Task: estimate the PBE+D3(BJ) result for ZnNSe3 (C2/m).
Answer: enthalpy of formation 0.3 eV per atom

Q: What does DFT-LDA give for Ga6Te2Se3S (Cm) (remark: doubtful: it includes the strain energy of another functional's geometry)?
A: The enthalpy of formation is -0.5 eV per atom.

Q: What does PET-OMat-S+D3(BJ) (machine-learned potential) give for Zn2SSe (Cm)?
A: The enthalpy of formation is -0.8 eV per atom.

Q: What does DFT (PBEsol) give for Zr3Hf2N5 (I4/mmm)?
A: The enthalpy of formation is -1.9 eV per atom.

Q: What does DFT (PBEsol) give for yttrium orthoniobate (P-4m2)?
A: The enthalpy of formation is -3.1 eV per atom.

Task: estimate the DFT (PBEsol) result for MoHfSe5 (I4mm).
Answer: enthalpy of formation -0.2 eV per atom

Q: What does DFT (PBEsol) give for Al2CS (R3m)?
A: The enthalpy of formation is -0.5 eV per atom.

Q: What does SevenNet-0 (machine-learned potential) give for TaNS (P21/c)?
A: The enthalpy of formation is -0.9 eV per atom.

Task: estimate the MACE-MPA-0 (machine-learned potential) result for HfGe2NbO8 (Pmm2) (remark: doubtful: it includes the strain energy of another functional's geometry).
Answer: enthalpy of formation -2.3 eV per atom

Task: estimate the PET-MAD-S 1.6 (machine-learned potential) result for Al2MoTi (P3m1).
Answer: enthalpy of formation 0.0 eV per atom

Q: What does MACE-MPA-0 (machine-learned potential) give for Ge3C (P-6m2)?
A: The enthalpy of formation is 0.5 eV per atom.

Q: What does r2SCAN meta-GGA give for L12 PdFe3 (ferromagnetic) (remark: doubtful: it includes the strain energy of another functional's geometry)?
A: The enthalpy of formation is 0.0 eV per atom.

Q: What does PET-OMat-S (machine-learned potential) give for MoSbBr (P-6m2) (remark: doubtful: it includes the strain energy of another functional's geometry)?
A: The enthalpy of formation is 0.1 eV per atom.

Q: What does DFT-LDA give for TiGeO4 (F-43m)?
A: The enthalpy of formation is -2.5 eV per atom.

Q: What does PBE+U give for FeLiGe2O6 (C2/c)?
A: The enthalpy of formation is -2.1 eV per atom.

Q: What does SCAN give for Pb4SeTe3 (P3m1)?
A: The enthalpy of formation is -0.3 eV per atom.

Task: estimate the DFT (PBEsol) result for PbB2VO6 (R-3).
Answer: enthalpy of formation -2.2 eV per atom

Q: What does WC give for Fe2CoNi2 (I4mm) (remark: doubtful: it includes the strain energy of another functional's geometry)?
A: The enthalpy of formation is 0.0 eV per atom.

Q: What does SevenNet-0 (machine-learned potential) give for MoSeTe (Pmmn) (remark: doubtful: it includes the strain energy of another functional's geometry)?
A: The enthalpy of formation is -0.5 eV per atom.

Q: What does PW91 give for TiSiTaC3 (C2221) (remark: doubtful: it includes the strain energy of another functional's geometry)?
A: The enthalpy of formation is 0.0 eV per atom.

Task: estimate the DFT (PBEsol) result for CdAu2Y (Fm-3m).
Answer: enthalpy of formation -0.7 eV per atom

Task: estimate the DFT (PBEsol) result for SiPb (P63/mmc) (remark: doubtful: it includes the strain energy of another functional's geometry).
Answer: enthalpy of formation 0.5 eV per atom

Q: What does MACE-MPA-0 (machine-learned potential) give for Sr8Sb4OH2 (I4/mmm)?
A: The enthalpy of formation is -1.2 eV per atom.

Task: estimate the SCAN result for SnSiO4 (F-43m).
Answer: enthalpy of formation -2.2 eV per atom

Q: What does MACE-MPA-0 (machine-learned potential) give for WTaS4 (P-6m2) (remark: doubtful: it includes the strain energy of another functional's geometry)?
A: The enthalpy of formation is -0.9 eV per atom.

Task: estimate the r2SCAN meta-GGA result for ε-hafnium(II) hydride.
Answer: enthalpy of formation -0.5 eV per atom
When it is measured, the formation enthalpy is -142 kJ/mol (H2 reaction calorimetry at 334 K).

Q: What does PET-OMat-S (machine-learned potential) give for Mg3HgS3Se (P3m1)?
A: The enthalpy of formation is -1.0 eV per atom.

Q: What does DFT-LDA give for Ni7Si4 (P-6m2)?
A: The enthalpy of formation is -0.5 eV per atom.

Q: What does PBE+U give for NiCoNa2F6 (C2)?
A: The enthalpy of formation is -2.6 eV per atom.

Q: What does optB88-vdW give for PtVS2Se2 (C2/m) (remark: doubtful: it includes the strain energy of another functional's geometry)?
A: The enthalpy of formation is -0.6 eV per atom.

Task: estimate the MACE-MPA-0+D3(BJ) (machine-learned potential) result for lanthanum orthoniobate (P-4m2).
Answer: enthalpy of formation -3.0 eV per atom

Q: What does PET-OMat-S (machine-learned potential) give for Fe6GaSn (P-6m2)?
A: The enthalpy of formation is 0.0 eV per atom.